First-principles data

Crystal & Symmetry & measured & Functional & Cell volume per atom [Å³/atom] \\
\hline
KNa4BiO5 & C2/m & - & r2SCAN+rVV10 & 15.1 \\
η-aluminium trifluoride & - & AlF3 (R-3c): volume 10.90 Å³/atom (diffraction) & r2SCAN & 14.0 \\